[r²SCAN] orthorhombic RuB2: highest phonon frequency = 829 cm-1, mean phonon frequency = 475 cm-1, Debye temperature of the mean phonon frequency = 911 K, widest phonon gap = 128 cm-1, zero point energy = 88.4 meV/atom, isochoric specific heat at 298 K = 0.395 J/(g K) [observed: Debye temperature 720 K (orthorhombic layered, puckered boron honeycomb, calorimetric, low-temperature heat capacity)]
[r²SCAN] CaSnV2O8 [C2/m], 300 K: median free path (heat carriers) = 23 nm, median speed (heat carriers) = 2.8 km/s, median lifetime (heat carriers) = 7.3 ps